Computed values

BaMgAg₂In (I-4m2), point defect Cs_Ba, 1 of 5 replaced / r2SCAN+SOC / density of states within about 0.4 eV of the Fermi energy: 0.529 states/eV per atom
LaNi₂Ga (P6₃/mmc), (10-10) facet, slab thickness = 14.4 Å / PBEsol / surface energy σ: 1.8 J m-2
Hf₆PdCu (C2/m), point defect Cd_Cu, 1 of 4 replaced / r2SCAN / density of states within about 0.4 eV of the Fermi energy: 0.846 states/eV per atom
211 MAX phase Nb₂AlC, point defect Sb_Al, 1 of 8 replaced / r2SCAN+SOC (remark: doubtful: it includes the strain energy of another functional's geometry) / ΔE_sub: 0.7 eV
BaMgS2, (001) film, about 9 Å thick (on the ordered crystal's own axes) / r2SCAN / IP: 4.5 eV
Ba₅Ga₂Bi₅ (C2/m) / HSE06 (remark: doubtful: it includes the strain energy of another functional's geometry) / E_f: -0.8 eV per atom
V4Mo3Fe (P4/mmm), neutral Fe-on-Mo antisite (8-fold site), 32-atom cell / PBEsol (remark: doubtful) / total magnetic moment per cell: 2.36 μB
HoFe3BC (P63/mmc) / PET-OMat-S (machine-learned potential) / average volume per atom: 11 A^3/atom
Sr12Si3GeO4 (Pm) / r2SCAN / E_f: -1.5 eV per atom
Mn₂CoAl (F-43m) / r2SCAN / unit cell dimension a: 5.907 Å [expt.: a = 5.798 Å (polycrystal, powder X-ray diffraction)]
CaMg₄Pd₂ (P4₂/mnm), (001) facet, slab thickness = 4.4 Å / PBEsol / work function Φ: 3.4 eV
SrLaZn2Si2 (P-3m1), (11-20) surface, 10.5 Å film / PBEsol / density of states within about 0.2 eV of the Fermi energy: 0.547 states/eV per atom